With SCAN0, we obtain for a neutral sulfur vacancy (V_S) (site 3 of 3) in BeY3CrS7 (space group P63) (24-atom cell) (remark: not the ground state; doubtful) a calculated widest gap near the Fermi level of 2.491 eV.
Calculations on Rb2Cu2HfTe4 (space group C222) with PET-OMat-S (machine-learned potential) yield a formation energy of -0.73 eV/atom.
Calculations on a slab cut parallel to the (010) plane of Pt5In (about 8 Å thick ({110} on the underlying cubic axes), with Pd for the outermost Pt) with r²SCAN yield a work function of 4.70 eV.
With r²SCAN+SOC, we obtain for cubic Ca2Sn (space group Fm-3m) (remark: doubtful: it includes the strain energy of another functional's geometry) a formation energy of -0.76 eV/atom.
Calculations on NbTi5C6 (space group C2/m) with PET-OMat-S (machine-learned potential) yield a formation energy of -0.84 eV/atom.
Calculations on a niobium-on-vanadium substitution (Nb_V) in VSe (space group Cmcm) (1 in 16) with HLE16 yield a net spin moment of the cell of 0.004 μB and a largest spin moment on one atom of 2.956 μB.
Calculations on Zn substituting for Au in Cs5AuO2Se (space group P4/mmm) (1 in 4) with PBEsol (remark: doubtful: the moment doesn't fit the electron count, so bands are partly filled on this k-mesh) yield a net spin moment of the cell of 0.750 μB and a largest spin moment on one atom of 0.010 μB.
Calculations on Mg3Y3Cu2Ga (space group P-62m) with PBEsol yield a lowest optical phonon at the zone centre (negative if imaginary) of 88.54 cm⁻¹.
With r²SCAN, we obtain for a tellurium-on-selenium substitution (Te_Se) in RbCo2Se2 (space group I4/mmm) (1 in 10) (remark: doubtful: it relaxed to a cell whose proportions differ from the given one's by over 8%) a density of states within about 0.4 eV of the Fermi level of 0.389 states/eV per atom, a spin polarisation near the Fermi level of -55.43 %, a net spin moment of the cell of 24.95 μB and a largest spin moment on one atom of 2.258 μB.
Calculations on PtTeCl2 (space group P-1) with SCAN+rVV10 yield a mean electron effective mass of 0.48 m_e.
With PBEsol, we obtain for a neutral germanium-on-tin antisite (Ge_Sn) (next to 3 Ge and 1 Sn) in Sn2Ge5 (space group P-1) (28-atom cell) a density of states within about 0.4 eV of the Fermi level of 0.090 states/eV per atom.
Calculations on a neutral yttrium vacancy (V_Y) (next to 4 Pd and 4 Zn) in Y3Pd2Zn (space group P-3m1) (36-atom cell) with GAM yield a density of states within about 0.4 eV of the Fermi level of 0.810 states/eV per atom.
Calculations on the HfNbAu (100) surface (space group P4/nmm) (8.5 Å film) with LDA (remark: doubtful: it includes the strain energy of another functional's geometry) yield a surface energy of 2.33 J/m2.
Calculations on the (11-20) surface of SnGe3S2Se2 (space group R3m) (7.8 Å film) with LDA yield an ionization energy of 4.90 eV.
With r²SCAN+rVV10, we obtain for a chromium-on-indium substitution (Cr_In) in roquesite (CuInS2) (1 in 8) a calculated gap between filled and empty levels of 0.000 eV.
Calculations on hexagonal Mn3Sn (space group P63/mmc) with r²SCAN yield a lattice constant a of 5.766 Å and a lattice constant c of 4.601 Å. Measurements on it find a = 5.66, c = 4.52 Å (Ni3Sn (D0_19) type, single-phase alloy near 21.4 at.% Sn, X-ray diffraction).
Calculations on a neutral silicon vacancy (V_Si) (next to 2 Ge and 2 Si) in Si4Ge3Sn (space group Cmm2) (32-atom cell, from the pure elements) with rev-vdW-DF2 (remark: doubtful: it includes the strain energy of another functional's geometry) yield a formation energy of 1.96 eV.
Calculations on a sulfur-on-phosphorus substitution (S_P) (site 3 of 4) in InAl6P4As3 (space group R3m) (1 in 12) with SevenNet-l3i5+D3(BJ) (machine-learned potential) yield a substitution energy of -0.65 eV.
With LDA, we obtain for La2YSb2 (space group P4/mbm) a density of states within about 0.4 eV of the Fermi level of 0.961 states/eV per atom.
Calculations on YTa7Se4 (space group C2/m) (close pair) with r²SCAN yield a density of states within about 0.4 eV of the Fermi level of 0.535 states/eV per atom.
With PBEsol, we obtain for Ta2NbW3Mo6 (space group Immm) a bulk modulus of 273 GPa.
With PET-OMat-S (machine-learned potential), we obtain for Fe4RuCoAl6 (space group Cmmm) a highest zone-centre vibration of the computed cell of 370.5 cm⁻¹ and an energy of mixing from Fe5CoAl6 and Ru5CoAl6 in the Cmmm structure of -5.158 meV/atom.
With PBEsol, we obtain for a chlorine-on-carbon substitution (Cl_C) in YRu2Zn2C (space group P4/mmm) (1 in 4) a substitution energy of 0.65 eV.
Calculations on a neutral nitrogen vacancy (V_N) (next to 2 Cr, 1 Hf and 3 Zr) in HfZr2Cr2N5 (space group C2/m) (30-atom cell, from the pure elements) with PBEsol yield a formation energy of 2.90 eV.
With PBEsol, we obtain for a neutral antimony vacancy (V_Sb) (site 8 of 8) in InGa3Sb4 (space group R3m) (48-atom cell, from the pure elements) (remark: doubtful) a formation energy of 2.70 eV.
Calculations on FrNa2AsS4 (space group I-42m) with PET-MAD-S 1.6 (machine-learned potential) yield a formation energy of -0.95 eV/atom.
With r²SCAN, we obtain for Gd2S3-type Y2O3 (space group Pnma) a volume of 12.8 Å³/atom. Experimentally, Y2O3 (Ia-3) has a volume of 14.81 Å³/atom (diffraction).
Calculations on a platinum-on-copper substitution (Pt_Cu) in Rh2CuAl (space group Fm-3m) (1 in 8) with PBEsol yield a substitution energy of 0.47 eV.
Calculations on the Au2AgSn4 (10-11) surface (space group R-3m) (7.8 Å film) with r²SCAN yield a mean distance to the nearest neighbour of 2.793 Å, a distance between the film's outermost nuclei of 6.445 Å and a shortest distance between two atoms of 2.702 Å.
With r²SCAN+SOC, we obtain for the (100) surface of MgLaGa2Al (space group I-4m2) (6.5 Å film) a density of states within about 0.2 eV of the Fermi level of 0.700 states/eV per atom.
With EAM (force field), we obtain for the (100) surface of FePt2Ni8 (space group C2/m) (6.2 Å film) a surface energy of 2.96 J/m2.
Calculations on the Si2CGe (100) surface (space group Fmm2) (3.5 Å film) with PBEsol yield an ionization energy of 4.63 eV.